Calculated properties

Crystal & Symmetry & Method & Result & experiment \\
\hline
InSbSe$_3$ & R3m, #160 & DFT (r2SCAN) & electronic dielectric constant 12.93; lowest optic-mode frequency ω$_{opt}$,min 38 cm^-1; highest phonon frequency at Γ with the non-analytical term correction 208 cm^-1; highest principal index of refraction 3.90; average Born effective charge of In 3.96 e & - \\
β-LiNaO$_4$S & - & DFT (r2SCAN) & electronic dielectric constant 2.25; lowest optic-mode frequency ω$_{opt}$,min 67 cm^-1; highest phonon frequency at Γ with the non-analytical term correction 1219 cm^-1; Pekar factor 1/ε$_∞$ − 1/ε_0 0.286 & - \\
KLiSO4 & P63 & DFT (r2SCAN) & electronic dielectric constant 2.19; lowest optic-mode frequency ω$_{opt}$,min 60 cm^-1; highest phonon frequency at Γ with the non-analytical term correction 1201 cm^-1; Pekar factor 1/ε$_∞$ − 1/ε_0 0.264 & - \\
YLF (F$_4$LiY) & - & DFT (r2SCAN) & electronic dielectric constant 2.25; lowest optic-mode frequency ω$_{opt}$,min 142 cm^-1; highest phonon frequency at Γ with the non-analytical term correction 587 cm^-1; vibrational frequency of lithium moving in phase with its own copies 417 cm^-1 & - \\
K3NaBe2F8 & P-3m1 & DFT (r2SCAN) & electronic dielectric constant 1.89; lowest optic-mode frequency ω$_{opt}$,min -11 cm^-1; highest phonon frequency at Γ with the non-analytical term correction 983 cm^-1 & - \\
Bi$_2$BrS$_4$Y & C2/m, #12 & DFT (r2SCAN) & electronic dielectric constant 8.54 & - \\
CsCuTe & P63/mmc & DFT (r2SCAN) & electronic dielectric constant 6.44 & - \\
F$_6$Pb$_2$Sn & Pcc2, #27 & DFT (r2SCAN) & electronic dielectric constant 3.42 & - \\
K3Bi2(PO4)3 & C2/c & DFT (r2SCAN) & electronic dielectric constant 3.23; min. optical phonon freq. (Γ point) 42 cm^-1; highest phonon frequency at Γ with the non-analytical term correction 1116 cm^-1 & - \\
Ca$_3$In$_2$N$_4$ & C2/c, #15 & DFT (r2SCAN) & electronic dielectric constant 6.47; min. optical phonon freq. (Γ point) 57 cm^-1; highest phonon frequency at Γ with the non-analytical term correction 652 cm^-1; average frequency of the IR-active modes 130 cm^-1 & - \\
Na$_3$O$_4$Ta & C2/m, #12 & DFT (r2SCAN) & electronic dielectric constant 2.68; min. optical phonon freq. (Γ point) 59 cm^-1; highest phonon frequency at Γ with the non-analytical term correction 807 cm^-1 & - \\
AuNaTe & Cmme, #67 & DFT (r2SCAN) & electronic dielectric constant 6.31; min. optical phonon freq. (Γ point) 37 cm^-1; highest phonon frequency at Γ with the non-analytical term correction 205 cm^-1 & - \\
Br$_2$Na$_5$PS$_4$ & Amm2, #38 & DFT (r2SCAN) & electronic dielectric constant 3.17 & - \\
Br$_3$Rh & C2/m, #12 & DFT (r2SCAN) & electronic dielectric constant 6.18 & - \\
RbNaMg2F6 & Pmc21 & DFT (r2SCAN) & electronic dielectric constant 2.01; lowest optic-mode frequency ω$_{opt}$,min 65 cm^-1; highest phonon frequency at Γ with the non-analytical term correction 601 cm^-1; vibrational frequency of sodium moving in phase with its own copies 122 cm^-1 & - \\
LiScCdP2 & P3m1 & DFT (r2SCAN) & electronic dielectric constant 13.06 & - \\
Ca6Ti5GeO18 & P21/c & DFT (r2SCAN) & electronic dielectric constant 5.33; min. optical phonon freq. (Γ point) 100 cm^-1; highest phonon frequency at Γ with the non-analytical term correction 820 cm^-1; average frequency of the IR-active modes 124 cm^-1 & - \\
B$_3$F$_{12}$K$_2$Na & P2$_1$3, #198 & DFT (r2SCAN) & electronic dielectric constant 1.66 & - \\
rhombohedral CuO$_2$Sc & - & hybrid DFT (HSE06) & electronic dielectric constant 4.64; min. optical phonon freq. (Γ point) 140 cm^-1; highest phonon frequency at Γ with the non-analytical term correction 759 cm^-1 & - \\
B1 PbTe & - & DFT (r2SCAN) & electronic dielectric constant 22.79; min. optical phonon freq. (Γ point) 18 cm^-1; highest phonon frequency at Γ with the non-analytical term correction 115 cm^-1; average Born effective charge of Pb 5.74 e; highest principal index of refraction 4.77 & electronic permittivity 32.8 \\
Ge$_2$LiN$_3$ & Cmc2$_1$, #36 & DFT (r2SCAN) & electronic dielectric constant 4.82; min. optical phonon freq. (Γ point) 166 cm^-1; highest phonon frequency at Γ with the non-analytical term correction 957 cm^-1; Pekar factor 1/ε$_∞$ − 1/ε_0 0.0978 & - \\
TlAuCl4 & C2/c & DFT (r2SCAN) & electronic dielectric constant 4.49 & - \\
LiPZn & F$\bar{4}$3m, #216 & DFT (r2SCAN) & electronic dielectric constant 8.77; min. optical phonon freq. (Γ point) 233 cm^-1; highest phonon frequency at Γ with the non-analytical term correction 427 cm^-1 & - \\
Rb2Lu2HfO6 & Cm & DFT (r2SCAN) & electronic dielectric constant 3.32 & - \\